Crystal & Space group & Case & measured & Method & Remark & Volume [Å³ per atom] \\
\hline
Hf2Zr2As & P-3m1 & - & - & DFT (r2SCAN) & - & 22.3 \\
WCuNi2 & I-4m2, no. 119 & - & - & hybrid DFT (HSE06) & - & 11.9 \\
InAlO3 & R3m & at 3 GPa & - & DFT (LDA) & - & 10.5 \\
CsRbLa2O4 & P-6m2 & -1.5% biaxial strain in the (0001) plane & - & SevenNet-0 (machine-learned potential) & - & 20.3 \\
ScGeSe3 & Cmc21 & - & - & rVV10 & - & 24.8 \\
ordered Cs0.5Na0.5MgAs & P4mm, no. 99 & - & - & PBE0 & - & 29.2 \\
Zn2SnSiBiAs3 & P1 & - & - & DFT (LDA) & - & 24.4 \\
indium (In) & Cmcm, no. 63 & - & In (I4/mmm): volume = 25.49 Å³/atom (diffraction) & DFT (r2SCAN) & - & 26.6 \\
magnesium aluminate spinel & - & under biaxial strain of -2.4% in the (111) plane & unstrained MgAl2O4 (Fd-3m): volume = 9.45 Å³/atom (diffraction) & DFT (r2SCAN) & - & 9.1 \\
LaPdBi2 & P4/nmm, no. 129 & - & - & DFT-PBEsol & - & 26.4 \\
α-AgGaO2 & R-3m & - & AgGaO2 (Pna21): volume = 13.59 Å³/atom (293 K, diffraction) & PET-OMAD-S+D3(BJ) (machine-learned potential) & - & 11.7 \\
magnesium selenide (MgSe) & P4/nmm, no. 129 & - & - & vdW-DF-C09 & doubtful: it relaxed to a cell whose proportions differ from the given one's by over 8% & 22.6 \\
LaNiRuSn2 & I-4m2, no. 119 & - & - & DFT-PBEsol & - & 21.0 \\
GaAl3AsP2Sb & Cm & - & - & DFT-PBEsol & - & 23.0 \\
ordered AlP0.2As0.8 & I-4m2, no. 119 & - & - & rev-vdW-DF2 & - & 23.0 \\
Au6Ag & P4/mmm, no. 123 & - & - & HISS+SOC & - & 18.7 \\